Calculated properties

CuHg2AlS4 (space group I-42m) by r2SCAN+rVV10 -> mean atomic volume 21.6 A^3/atom
SrRhAs2 (space group Cmcm) by r2SCAN -> mean atomic volume 21.3 A^3/atom
Mn4Ta2O9 (space group P-3c1) by r2SCAN -> mean atomic volume 11.6 A^3/atom
ZrCuSiAs-type LaZnAsO by r2SCAN -> mean atomic volume 19.0 A^3/atom
skippenite (Bi2TeSe2) (space group R-3m) by r2SCAN+rVV10 -> mean atomic volume 30.9 A^3/atom [observed: volume 29.43 Å³/atom (diffraction)]
Ir2SnSb (space group P-6m2) by r2SCAN+rVV10 -> mean atomic volume 19.2 A^3/atom
GaAlAsP (space group R3m) by r2SCAN -> mean atomic volume 21.6 A^3/atom
Hf2TiC3 (space group P-3m1) by r2SCAN -> mean atomic volume 11.7 A^3/atom
Ca2AuN (space group Cmcm) by r2SCAN -> mean atomic volume 19.6 A^3/atom [observed: volume 19.89 Å³/atom (diffraction)]
CuNi3O6 (space group P-1) by r2SCAN -> mean atomic volume 10.2 A^3/atom
Fe5Nb(PO4)6 (space group R3) by r2SCAN+U -> mean atomic volume 12.3 A^3/atom
PbCu2O2 (space group C2/c) by HSE06 -> mean atomic volume 15.5 A^3/atom [observed: volume 15.08 Å³/atom (diffraction)]
Y6IrO12 (space group R-3) by r2SCAN -> mean atomic volume 13.5 A^3/atom
ordered AlSb0.75As0.25 (space group P-43m) by r2SCAN+rVV10 -> mean atomic volume 27.5 A^3/atom
chalcopyrite AuInTe2 by r2SCAN -> mean atomic volume 33.4 A^3/atom
L12 Ni3Si by r2SCAN -> mean atomic volume 10.4 A^3/atom
Cu3Au13 (space group Amm2) by r2SCAN -> mean atomic volume 16.5 A^3/atom
MgP4 (space group P21/c) by r2SCAN -> mean atomic volume 19.7 A^3/atom [observed: volume 19.46 Å³/atom (diffraction)]
CaGaSn (space group P63/mmc) by r2SCAN -> mean atomic volume 25.6 A^3/atom
HgTa2O6 (space group Pbcn) by HSE06 -> mean atomic volume 12.6 A^3/atom
Bi4(P2Se6)3 (space group P21/c) by r2SCAN+rVV10 -> mean atomic volume 26.9 A^3/atom [observed: Bi4(P2Se6)3 (P-1): volume 26.32 Å³/atom (293 K, diffraction)]
wadeite-type Rb2HfSi3O9 by HSE06 -> mean atomic volume 14.8 A^3/atom
YPt2Sn (space group P63/mmc) by PBEsol -> mean atomic volume 19.7 A^3/atom
Mg5Ga2 (space group Ibam) by r2SCAN -> mean atomic volume 20.1 A^3/atom [observed: volume 20.68 Å³/atom (diffraction)]